Simulation summary

Crystal	Space group	System	Functional	Remark	Result	measured
rhombohedral tin(IV) nitride	R-3m	-	r2SCAN	-	ρ_calc 7.436 g/cm3; average nearest-neighbor distance 2.122 Å; cell length a 3.306 Å; cell parameter along the c axis 29.17 Å; avg. 1NN shell distance (Sn site) 2.205 Å	Sn3N4 (γ, spinel, Fd-3m): density = 7.42 g/cm³
Fr2CaZnI6	P-3m1	-	r2SCAN+SOC	doubtful	directional harmonic mean hole mass ⟨1/mh*⟩⁻¹ 0.886 m₀	-
BaZn2Ni	R3m	-	r2SCAN	-	formation enthalpy -0.20 eV/atom	-
rhombohedral YSc3O6	R-3	-	r2SCAN	-	formation enthalpy -3.76 eV/atom	-
stannite-type CuMn2InSe4	I-42m	-2.25% (001) biaxial strain	PBEsol+DMFT	-	calculated energy gap 1.06 eV	-
wurtzite ZnSe	P63mc	+2% biaxial strain in the (11-20) plane	DD-RSH-CAM	-	calculated lowest direct bandgap 2.608 eV	unstrained ZnSe (wurtzite, P63mc): band gap = 2.8 eV
tetragonal TaAuAl	P4/nmm	-	PET-OMat-S (machine-learned potential)	-	arithmetic mean of the Voigt and Reuss shear moduli 38.60 GPa; VRH Young's modulus 105.9 GPa; c11 162.3 GPa; c12 132.6 GPa; c13 112.5 GPa; c33 200.7 GPa	-
triclinic LiAgPbSnS2Se2	P1	-	PBEsol	-	isotropic aggregate VP 2.906 km/s; S-wave velocity of the polycrystalline material 1.477 km/s; Debye temperature from elastic constants 170.4 K	-
Ba4Hf3SnO12	P4/mmm	-	r2SCAN	-	CBM effective mass 0.59 m₀	-
tetragonal BePbZnCdS4	I-4	-	SCAN	-	directional harmonic mean hole mass ⟨1/mh*⟩⁻¹ 0.525 m₀	-
brownmillerite Sr2In2O5	Ima2	-1.6% strain applied along the [100] axis	PBEsol	doubtful	mean clamped-ion dielectric constant 4.318; directionally averaged long-wavelength refractive index 2.078	-
MnSn	P213	-	PBEsol	-	average volume per atom 16.4 A^3/atom	-
tetragonal CdSc2InN	P4/mmm	-	HSE06	without LO-TO splitting	ω_max(Γ) 361 cm-1	-
rhombohedral BaAg2Sn	R-3m	-	r2SCAN	-	density of electronic states g(E) within roughly 0.2 eV on either side of the Fermi level 0.289 states/eV per atom; average Fermi velocity 7.478 10⁵ m/s; isotropically averaged Drude plasma energy 4.061 eV; intraband plasma frequency ωp (E ∥ ab) 4.728 eV; bare c-axis plasma frequency ωp,c 2.184 eV; mean ρ0 × λ over crystal directions 24.45 10⁻¹⁶ Ω m²	-
tetragonal AgCuHgGeSe4	I-4	+1% (100) biaxial strain	r2SCAN	-	minimum optical phonon frequency ω_min at the Γ point (imaginary modes negative) 24.92 cm-1	-
trigonal NbMoSeTe3	P3m1	-3% (0001) biaxial strain	r2SCAN+rVV10	-	spin polarization around the Fermi energy -14.01 %; maximum atom-resolved spin moment 0.501 μB; E_strain 23.42 meV/atom; average in-plane normal stress (+ tensile, − compressive) -5.167 GPa	-
NbRuSb half-Heusler	-	-3.6% (001) biaxial strain	GLLB-SC	-	calculated energy gap 0.69 eV	-
CaAu2Si	R-3m	on the lattice of CaCu2Si	r2SCAN	-	ρλ figure of merit for basal-plane transport 7.002 10⁻¹⁶ Ω m²; c-axis resistivity–mean free path product 38.29 10⁻¹⁶ Ω m²	-
trigonal NaRhS2	P-3m1	+2% strain along the [11-20] axis, no transverse cell relaxation	PBEsol	-	E_strain 3.314 meV/atom; uniaxial tensile stress (negative in compression) 3.003 GPa	-
trigonal AlGeP	P3m1	-	r2SCAN	-	formation enthalpy -0.43 eV/atom	-
NbWB2	Pmc21	-	PET-OMat-S (machine-learned potential)	-	bulk modulus B 292 GPa	-
cubic Ba3GaO	Pm-3m	-	PBEsol	-	formation enthalpy -1.21 eV/atom	-
tetragonal Mg2Ni	I4/mcm	-	SevenNet-l3i5 (machine-learned potential)	-	average volume per atom 17.2 A^3/atom	Mg2Ni (P6222): volume = 17.17 Å³/atom (diffraction)
Hf6ZrTiRh4	I4mm	-	PBEsol	-	formation enthalpy -0.59 eV/atom	-